First-principles data

Fe₃Se₄ (triiron tetraselenide) (Fd3̄m), at p = 5 GPa / LDA (remark: doubtful) / average volume per atom 16 Å3/atom; vs observed: Fe3Se4 (C2/m) at ambient pressure: volume = 17.70 Å³/atom (diffraction)
RbPdH3 (P63/mmc) / LDA / average volume per atom 15 Å3/atom
CaF2-type nickel disilicide, biaxial ε_∥ = -1.5%, (110) plane / r²SCAN / lowest optical-branch frequency at the BZ center (negative for an imaginary mode) 315.3 cm-1 / total EPC strength λ 0.269 / electron mean free path λ (300 K) 14.30 nm
BeCu2SnSe3S (P1) / HSE / heat of formation -0.6 eV per atom
HgPb₆STe₆ (R3m) / r²SCAN / electron effective mass m* 0.33 m0
SnTi₂ZrS₈ (P2/m), biaxial ε_∥ = -0.75%, (001) plane / GFN1-xTB (tight binding) (remark: doubtful: it relaxed to a cell whose proportions differ from the given one's by over 8%) / electronic DOS in a window of about ±0.4 eV centered on the Fermi energy 0.862 states/eV per atom / E_strain 0.726 meV per atom / average of the two in-plane principal stresses (tension taken as positive) -0.964 GPa
wurtzite gallium arsenide / HSE / theoretical band-gap energy 1.4 eV; vs observed: GaAs (ZnS type, F-43m): band gap = 1.35 eV (298 K)
ZnCa₃ (Pm3̄m), fixed Ca₃Mg cell / HISS (remark: doubtful) / mean carrier speed at the Fermi energy 5.619 10⁵ m/s